SCAN gives Pt3Hg3Ga2 (Pm) a DOS near E$_F$ (about ±0.2 eV) of 0.359 states/eV per atom.
PBE gives Hf$_3$TiNb$_2$N$_6$ (C2/m, monoclinic) (uniaxially strained by +3% along [001]) a V/N of 11 Å^3/atom.
PBE gives YPdTlO4 (I4mm) (on the lattice of YPdInO4) a mean NN distance of 2.145 Å and a mean distance d$_{avg}$ of the 4 nearest atoms from the Tl site of 2.290 Å.
In experiments on GaAl2N3 (alloy, P63mc), the band gap is 4.87 eV (film, optical transmittance and reflectance). HSE06@PBE predicts that GaAl2N3 (P3m1) (+1% biaxial strain in the (0001) plane) has a calculated E$_g$ (direct) of 4.019 eV.
In experiments on CdSe (P63mc), the volume is 28.05 Å³/atom (diffraction). PBE gives sphalerite-type CdSe a V/N of 30 Å^3/atom.
r2SCAN gives In$_6$Ga$_2$Te$_7$S (Amm2, orthorhombic) (uniaxially strained by +2% along [100]) an a-axis lattice constant of 7.059 Å, a b of 11.96 Å, a c-axis lattice parameter of 11.98 Å, a theoretical density of 5.760 g/cc, a mean NN distance of 2.857 Å and a shortest center-to-vertex distance in the S coordination polyhedron of 2.503 Å.
LDA gives NiCu$_4$ (C2/m, monoclinic) a DOS near E$_F$ (about ±0.2 eV) of 0.429 states/eV per atom.
PBE gives ScCo$_4$Si (P$\bar{6}$m2, hexagonal) (under biaxial strain of +1.2% in the (0001) plane) a V/N of 13 Å^3/atom.
MACE-MPA-0+D3(BJ) (machine-learned potential) gives Mo2SSe3 (Pmn21) (-0.8% biaxial strain in the (001) plane) a V/N of 19 Å^3/atom.
r2SCAN predicts that Al$_2$Zr$_2$O$_7$ (C2/m, monoclinic) (under 8 GPa) has a maximum first-shell bond length around aluminum of 1.811 Å and a (V − V$_0$)/V$_0$ of -7.090 %.
LDA predicts that CdHgZn$_2$S$_4$ (P3m1, trigonal) has a lowest optical phonon frequency at Γ (imaginary shown as negative) of 29.79 cm⁻¹.
PBEsol gives Hf2ZrTiO8 (Cmmm) an a-axis lattice constant of 6.737 Å, a b of 6.739 Å, a c-axis lattice parameter of 6.303 Å, a theoretical density of 7.243 g/cc, a mean NN distance of 2.015 Å and a shortest center-to-vertex distance in the Zr coordination polyhedron of 2.070 Å.
Measurements on MgGeN2 (Pna21) find a density of 4.41 g/cm³ (X-ray density, X-ray powder diffraction). PBEsol predicts that MgGeN2 (P3m1) has an a-axis lattice constant of 3.209 Å, a c-axis lattice parameter of 5.369 Å, a theoretical density of 4.333 g/cc and a mean NN distance of 1.875 Å.
HSE06+D3(BJ) predicts that Cs$_5$RbBr$_6$ (P2/m, monoclinic) (uniaxially strained by -2.4% along [100]) has a calculated E$_g$ (direct) of 5.393 eV.
TPSS gives M'-LuTaO4 (P2/c) (at 5 GPa) (remark: doubtful: it includes the strain energy of another functional's geometry) an enthalpy relative to the P$\bar{4}$m2 phase of -142.3 meV/atom.
PBE gives a sheet of HfW2S3Se3 an E$_{vac}$ − E$_{VBM}$ of 5.6 eV.
PET-OMAD-S (machine-learned potential) predicts that a 2D form of Ga$_2$TeSe has an average in-plane Young's modulus Y$_{2D}$ of 59.54 N/m.
AM05 gives HfZrCN (P$\bar{6}$m2, hexagonal) (under biaxial strain of -2% in the (0001) plane) a V/N of 12 Å^3/atom.
LDA predicts that GaSc$_5$N$_6$ (P$\bar{6}$m2, hexagonal) has a V/N of 12 Å^3/atom.
In experiments on unstrained RbI (rocksalt, Fm-3m), the band gap is 6.1 eV. PW91 gives CsCl-type RbI (Pm$\bar{3}$m, cubic) (+2% (001) biaxial strain, out-of-plane dimension fixed) a calculated bandgap energy of 3.4 eV.
PBE gives In$_2$GaAs$_2$Sb (P$\bar{3}$m1, trigonal) (under biaxial strain of -2.4% in the (0001) plane) an a-axis lattice constant of 3.901 Å, a c-axis lattice parameter of 10.73 Å, a theoretical density of 6.702 g/cc, a mean NN distance of 2.817 Å, a shortest center-to-vertex distance in the Ga coordination polyhedron of 2.715 Å and a maximum first-shell bond length around gallium of 2.715 Å.
Experiment gives Na2O (Fm-3m) a volume of 14.25 Å³/atom (diffraction). r2SCAN gives Na2O (Fm-3m) a V/N of 14 Å^3/atom.
PBEsol predicts that TaMoC$_2$ (P4/mmm, tetragonal) has a DOS near E$_F$ (about ±0.2 eV) of 0.444 states/eV per atom, a Fermi-surface average of v$_F$ of 7.099 10⁵ m/s, a VRH shear modulus G of 200.3 GPa, an E$_{VRH}$ of 504.7 GPa, a stiffness matrix element C11 of 606.5 GPa and a stiffness matrix element C12 of 287.4 GPa.
LDA gives Sn$_2$ZrTiO$_6$ (Pmm2, orthorhombic) (remark: doubtful) a hole effective mass m$_h$* harmonically averaged over directions of 0.456 m₀.